Q: What does HSE06 give for BaSi6ON8 (space group Imm2)?
A: The calculated least direct gap is 5.72 eV and the calculated band gap with spin-orbit coupling is 5.62 eV.

Task: estimate the r2SCANh result for Cd2Sn2Sb3P (space group C2).
Answer: calculated least direct gap 0.45 eV, density 5.56 g/cm³ and energy above competing phases 19 meV/atom

Q: What does HSE06 give for HgGa4As4S (space group R3m)?
A: The calculated least direct gap is 1.08 eV and the calculated band gap with spin-orbit coupling is 0.97 eV.

Q: What does HSEsol give for K2NiF4-type Sr2VO4?
A: The calculated least direct gap is 2.44 eV, the density is 5.35 g/cm³ and the energy above competing phases is -21 meV/atom.
As measured, Sr2VO4 (I4/mmm) has a band gap of 0.2 eV (film, optical conductivity).

Task: estimate the HSE06 result for Na4CuO3 (space group Cc).
Answer: calculated least direct gap 2.82 eV, density 2.90 g/cm³ and energy above competing phases 12 meV/atom

Q: What does r2SCANh give for K3In2Te4 (space group P1)?
A: The calculated least direct gap is 2.11 eV, the calculated band gap with spin-orbit coupling is 1.91 eV, the density is 3.81 g/cm³ and the energy above competing phases is 46 meV/atom.

Q: What does HSE06 give for SrBi2Te4 (space group Pnma)?
A: The calculated least direct gap is 1.37 eV.

Task: estimate the HSE06 result for TlTmS2 (space group R-3m) (remark: 4f levels left out).
Answer: calculated least direct gap 3.28 eV and calculated band gap with spin-orbit coupling 1.73 eV

Task: estimate the r2SCAN result for NaLa2IrO6 (space group P2_1/c).
Answer: calculated least direct gap 0.25 eV

Task: estimate the HSE06 result for AgCuGa2O4 (space group P-6m2).
Answer: calculated least direct gap 3.01 eV

Task: estimate the HSE06 result for Ag3TaS4 (space group P-43m).
Answer: calculated least direct gap 3.33 eV

Q: What does HSE06 give for Mg2NbN3 (space group C2/c)?
A: The calculated least direct gap is 2.52 eV.